At the GFN1-xTB (tight binding) level, hexagonal MoTiS4 (space group P-6m2, No. 187) (remark: doubtful: it relaxed to a cell whose proportions differ from the given one's by over 8%) shows a calculated minimum direct energy gap of 0.423 eV. At the GW (G0W0@PBE) level, Be2C (space group Fm-3m) (+3% uniaxial strain along [110]) shows a calculated minimum direct energy gap of 4.873 eV. Measurements on BN (hexagonal (layered), P63/mmc) find a smallest direct gap of 6.42 eV (film, 300 K, photocurrent excitation spectroscopy). At the mBJ level, w-BN (space group P63mc) (-0.75% biaxial strain in the (0001) plane) shows a calculated minimum direct energy gap of 9.725 eV. According to DFT (LDA), cubic CsPbBr3 (space group Pm-3m) has a calculated minimum direct energy gap of 1.504 eV. At the revTPSS level, Sc2InAlN4 (space group P2/m) (-0.5% biaxial strain in the (001) plane) shows a calculated minimum direct energy gap of 1.476 eV. At the DFT-PBE level, perovskite potassium magnesium fluoride (-1.5% axial strain in the [110] direction) shows a calculated minimum direct energy gap of 7.669 eV. At the DFT-HSE06 level, rhombohedral In4C2TeSe (space group R3m, No. 160) shows a calculated minimum direct energy gap of 0.229 eV. At the PW91 level, cristobalite-type BAsO4 (space group I-4) (+3% uniaxial strain along [110]) shows a calculated minimum direct energy gap of 4.706 eV. Experiment gives GeO2 (rutile, P42/mnm) a band gap of 4.68 eV. At the rSCAN level, GeO2 (space group Pccn) shows a calculated minimum direct energy gap of 3.930 eV. In the lab, CdSiP2 (I-42d) at ambient pressure shows a smallest direct gap of 2.71 eV (300 K, reflectance spectra). According to MS2, CdSiP2 (space group P-4m2) (at 2 GPa) has a calculated minimum direct energy gap of 1.024 eV. In experiments on GaP0.5As0.5 (alloy, F-43m), the smallest direct gap is 2.04 eV (polycrystal, 1e+17 carriers per cm³, 300 K, electroreflectance). According to HSE03, CuPt-ordered Ga2PAs has a calculated minimum direct energy gap of 1.719 eV. At the GW (G0W0@PBE) level, rhombohedral HfZrO4 (space group R-3m, No. 166) shows a calculated minimum direct energy gap of 5.145 eV. According to DFT-HSE06, monoclinic Bi3Li2NaS6 (space group C2/m, No. 12) (under biaxial strain of -1.5% in the (010) plane) has a calculated minimum direct energy gap of 2.028 eV. According to PBEsol+D3, BiSbSeTe2 (space group Cm) has a calculated minimum direct energy gap of 0.246 eV. According to PBE+U, monoclinic VNbO5 (space group Cm, No. 8) (shear strain of +4.5% between the [010] and [100] directions) has a calculated minimum direct energy gap of 2.137 eV. At the DFT-PBE level, Al2B2N3P (space group P3m1) (on the lattice of Ga2B2N3P) shows a calculated minimum direct energy gap of 1.116 eV. According to GFN1-xTB (tight binding), a sheet of W2Se3S (+1.2% biaxial strain in its plane) has a calculated minimum direct energy gap of 1.894 eV. Measurements on unstrained TiO2 (anatase, I41/amd) find a smallest direct gap of 3.5 eV. At the DFT-HSE06 level, anatase titanium dioxide (space group I41/amd, No. 141) (under biaxial strain of -1.5% in the (100) plane) shows a calculated minimum direct energy gap of 4.001 eV. At the rev-vdW-DF2 level, tetragonal MgSn2O3 (space group P4/nmm, No. 129) shows a calculated minimum direct energy gap of 1.672 eV. In experiments on InYBa2Se5 (Cmc21), the band gap is 2.31 eV (powder, diffuse reflectance). At the PBE0@PBE level, orthorhombic InYBa2Se5 (space group Cmc21, No. 36) shows a calculated minimum direct energy gap of 2.699 eV. At the RPBE level, zinc-blende SiGe (space group F-43m) shows a calculated minimum direct energy gap of 1.255 eV. At the DFT-PBE level, monoclinic Ge2SiN4 (space group P21/m, No. 11) shows a calculated minimum direct energy gap of 2.722 eV. At the PBE0@PBE level, monoclinic MgBaF2Cl2 (space group Cm, No. 8) shows a calculated minimum direct energy gap of 7.353 eV. According to GW (G0W0@PBE), hexagonal hafnium titanate (HfTiO4) (space group P63, No. 173) has a calculated minimum direct energy gap of 6.333 eV. According to DFT-PBEsol, trigonal lanthanum yttrium oxide (LaYO3) (space group P3m1, No. 156) (biaxially strained by -3.6% in the (0001) plane, cell otherwise fixed) has a calculated minimum direct energy gap of 4.403 eV. At the HSE03 level, trigonal HfSc2MgO6 (space group P-3m1, No. 164) shows a calculated minimum direct energy gap of 4.812 eV. At the SCAN level, monoclinic TiSn2Pb3O9 (space group Pm, No. 6) shows a calculated minimum direct energy gap of 2.577 eV. At the GW (G0W0@PBE) level, tetragonal potassium niobate (+2% axial strain in the [100] direction) shows a calculated minimum direct energy gap of 3.430 eV. At the DFT-PBEsol level, Rb2Se3 (space group Cc) (on the lattice of K2Se3) shows a calculated minimum direct energy gap of 0.778 eV. According to r2SCAN+rVV10, orthorhombic As3N5 (space group Imm2, No. 44) has a calculated minimum direct energy gap of 2.063 eV. At the GW (G0W0@PBE) level, B1 magnesium sulfide (shear strain of +3.6% between the [001] and [110] directions) shows a calculated minimum direct energy gap of 4.799 eV. At the DFT-r2SCAN level, a two-dimensional structure of MoWSe3Te (uniaxial strain εyy = -0.75%, y in-plane and ⊥ shortest lattice vector) shows a calculated minimum direct energy gap of 1.427 eV.